- ordered HfS1.6Se0.4, ultrathin sheet: r2SCAN a-axis lattice constant 3.677 angstrom, b-axis lattice constant 15.99 angstrom, thickness d from the bottommost to the topmost atom 3.371 angstrom
- lithium yttrium tungstate (space group P2/c, no. 13), Pb(Li), 1/4 substitution: r2SCAN a-axis lattice constant 5.092 angstrom, b-axis lattice constant 5.846 angstrom, c-axis lattice parameter 11.00 angstrom, ⟨d⟩ from the doped site to its 4 NNs 2.402 angstrom, ΔV/V (per-atom volumes) 2.432 %
- Sc4N2Te3 (space group Pnma, no. 62), Bi(Te) (4-fold site), 1/12 substitution: r2SCAN a-axis lattice constant 6.875 angstrom, b-axis lattice constant 11.19 angstrom, c-axis lattice parameter 10.66 angstrom, ⟨d⟩ from the doped site to its 4 NNs 3.043 angstrom, ΔV/V (per-atom volumes) 0.408 %
- BeHg3Te4 (space group Amm2, no. 38): r2SCAN a-axis lattice constant 4.475 angstrom, b-axis lattice constant 8.974 angstrom, c-axis lattice parameter 12.76 angstrom, mass density 7.266 g cm⁻³, mean NN distance 2.658 angstrom, mean nearest-neighbour (NN) distance of tellurium for a coordination number of 4 2.758 angstrom
- CaCu4Zn2, (101)-oriented slab, thickness t ≈ 8 Å (ordered-cell indices): PBEsol a-axis lattice constant 6.372 angstrom, b-axis lattice constant 8.062 angstrom, mean NN distance 2.469 angstrom, thickness d from the bottommost to the topmost atom 5.979 angstrom
- FeB (space group Cmcm): PBEsol a-axis lattice constant 2.832 angstrom, b-axis lattice constant 7.385 angstrom, c-axis lattice parameter 2.954 angstrom, mass density 7.165 g cm⁻³, mean NN distance 1.963 angstrom, shortest interatomic distance 1.817 angstrom [lab value: a = 2.951, b = 7.564, c = 2.953 Å (powder, X-ray diffraction, on the paper's own axes); FeB (Pnma): density 6.75 g/cm³]
- YFeSi (space group P4/nmm), Ti substituting for Y, 1 in 8: r2SCAN a-axis lattice constant 4.000 angstrom, c-axis lattice parameter 6.465 angstrom, ⟨d⟩ from the doped site to its 10 NNs 2.785 angstrom, ΔV/V (per-atom volumes) -1.745 %
- Ge3C4 (space group Cm, no. 8), Ga(Ge) (site 4 of 6), 1/18 substitution: r2SCAN (remark: doubtful: two programs disagree under PBEsol) a-axis lattice constant 14.56 angstrom, mean nearest-neighbor distance dNN of the dopant site 2.162 angstrom
- Y2PdAuAl4 (space group Amm2, no. 38): r2SCAN a-axis lattice constant 6.829 angstrom, b-axis lattice constant 4.362 angstrom, c-axis lattice parameter 10.26 angstrom, mass density 6.399 g cm⁻³, mean NN distance 2.685 angstrom, shortest interatomic distance 2.586 angstrom
- zinc-blende MgSe (space group F-43m), Nb substituting for Mg, 1 in 27: r2SCAN a-axis lattice constant 5.953 angstrom, ⟨d⟩ from the doped site to its 4 NNs 2.626 angstrom, ΔV/V (per-atom volumes) 0.283 %
- Zr3Ta2Ge3 (space group P63/mcm): r2SCAN a-axis lattice constant 7.922 angstrom, c-axis lattice parameter 5.439 angstrom
- Ba2CaB2S6 (space group C2/m): HSE06 a-axis lattice constant 11.52 angstrom, b-axis lattice constant 6.550 angstrom, c-axis lattice parameter 8.066 angstrom, mass density 3.296 g cm⁻³, mean NN distance 2.163 angstrom, β angle of the conventional unit cell 118.9 °
- Pt2B (space group P6_3/mmc, no. 194), Fe(Pt), 1/16 substitution: r2SCAN a-axis lattice constant 2.933 angstrom, c-axis lattice parameter 10.24 angstrom, ⟨d⟩ from the doped site to its 3 NNs 2.262 angstrom, ΔV/V (per-atom volumes) -0.618 %
- Al2SiSe (space group I-42d): r2SCAN a-axis lattice constant 5.706 angstrom, c-axis lattice parameter 11.52 angstrom
- Hf6TiN7 (space group R-3m), O substituting for N (site 2 of 4), 4.76% O: r2SCAN a-axis lattice constant 3.181 angstrom, c-axis lattice parameter 54.34 angstrom, ⟨d⟩ from the doped site to its 6 NNs 2.356 angstrom, ΔV/V (per-atom volumes) 0.188 %
- ordered SnS0.75Se0.75Te0.5 (space group Pm, no. 6), As(S) (site 3 of 3), 1/6 substitution: r2SCAN+D3(BJ) a-axis lattice constant 6.598 angstrom, b-axis lattice constant 3.816 angstrom, c-axis lattice parameter 12.72 angstrom, ⟨d⟩ from the doped site to its 3 NNs 2.659 angstrom, ΔV/V (per-atom volumes) 0.535 %
- GaAl6As6Sb (space group R3m, no. 160): r2SCAN a-axis lattice constant 4.064 angstrom, c-axis lattice parameter 69.72 angstrom
- Ba2AuP (space group Fm-3m): HSE06 a-axis lattice constant 7.885 angstrom, mass density 6.810 g cm⁻³, mean NN distance 3.414 angstrom, shortest interatomic distance 3.414 angstrom
- Gd3CI3 (space group P2_1/m, no. 11): PBEsol a-axis lattice constant 8.568 angstrom, b-axis lattice constant 3.881 angstrom, c-axis lattice parameter 11.63 angstrom
- Ca2RhF8 (space group C2/m, no. 12): HSE06 a-axis lattice constant 9.616 angstrom, b-axis lattice constant 7.303 angstrom, c-axis lattice parameter 4.537 angstrom, mass density 3.706 g cm⁻³, mean NN distance 2.017 angstrom, β angle of the conventional unit cell 109.5 °
- InAl3P2Sb2 (space group R3m), Bi substituting for Sb (next to 4 Al), 1 in 8: r2SCAN a-axis lattice constant 4.205 angstrom, c-axis lattice parameter 41.14 angstrom, ⟨d⟩ from the doped site to its 4 NNs 2.675 angstrom, ΔV/V (per-atom volumes) 0.534 %
- MgSn2O3 (space group Pmmn, no. 59): HSE06+D3 a-axis lattice constant 3.781 angstrom, b-axis lattice constant 11.38 angstrom, c-axis lattice parameter 4.828 angstrom, mass density 4.950 g cm⁻³, mean NN distance 2.045 angstrom, mean interlayer spacing ⟨d⟩ 4.828 angstrom
- MgCdZn2S4 (space group I-42m), Cu substituting for Zn, 1 in 8: r2SCAN a-axis lattice constant 5.537 angstrom, c-axis lattice parameter 11.25 angstrom, ⟨d⟩ from the doped site to its 4 NNs 2.313 angstrom, ΔV/V (per-atom volumes) -0.602 %
- L12 NbRu3, Si(Nb), 25% Si substitution: r2SCAN a-axis lattice constant 3.847 angstrom, ⟨d⟩ from the doped site to its 12 NNs 2.658 angstrom, ΔV/V (per-atom volumes) -1.947 %
- AgCu2I4 (space group I-4, no. 82): r2SCAN a-axis lattice constant 6.185 angstrom, c-axis lattice parameter 11.90 angstrom
- cotunnite-type stannous chloride, Au(Sn), 1/8 substitution: rev-vdW-DF2 a-axis lattice constant 7.855 angstrom, b-axis lattice constant 4.252 angstrom, c-axis lattice parameter 9.341 angstrom, ⟨d⟩ from the doped site to its 7 NNs 2.908 angstrom, ΔV/V (per-atom volumes) 0.241 %
- rock salt hafnium nitride: r2SCAN a-axis lattice constant 4.526 angstrom, mass density 13.79 g cm⁻³, mean NN distance 2.263 angstrom, mean nearest-neighbour (NN) distance of hafnium for a coordination number of 6 2.263 angstrom [lab value: a = 4.518 Å (fcc), density 14 g/cm³]
- Mg2CuGa8 (space group Cmmm, no. 65), Cd(Ga) (site 1 of 3), 1/24 substitution: r2SCAN a-axis lattice constant 5.918 angstrom, b-axis lattice constant 5.943 angstrom, c-axis lattice parameter 10.91 angstrom, ⟨d⟩ from the doped site to its 12 NNs 2.999 angstrom, ΔV/V (per-atom volumes) 0.870 %
- SrSiO3 (space group P-1), H substituting for O (site 7 of 9), 1 in 18: r2SCAN a-axis lattice constant 6.985 angstrom, b-axis lattice constant 6.956 angstrom, c-axis lattice parameter 9.817 angstrom, mean nearest-neighbor distance dNN of the dopant site 1.505 angstrom, ΔV/V (per-atom volumes) 2.094 %
- CsPbAs (space group Cm, no. 8), K(Cs), 1/12 substitution: r2SCAN a-axis lattice constant 7.579 angstrom, b-axis lattice constant 4.385 angstrom, c-axis lattice parameter 7.280 angstrom, ⟨d⟩ from the doped site to its 3 NNs 3.299 angstrom, ΔV/V (per-atom volumes) -0.802 %
- Li4BaAs2 (space group R-3m, no. 166), Te(As), 1/14 substitution: r2SCAN a-axis lattice constant 4.479 angstrom, c-axis lattice parameter 25.27 angstrom, ⟨d⟩ from the doped site to its 7 NNs 2.862 angstrom, ΔV/V (per-atom volumes) 1.087 %
- ordered Mg0.75Cd0.25Te (space group P-4m2, no. 115), Sb(Te) (next to 2 Cd and 2 Mg), 1/16 substitution: r2SCAN a-axis lattice constant 4.556 angstrom, c-axis lattice parameter 13.16 angstrom, ⟨d⟩ from the doped site to its 4 NNs 2.807 angstrom, ΔV/V (per-atom volumes) -0.015 %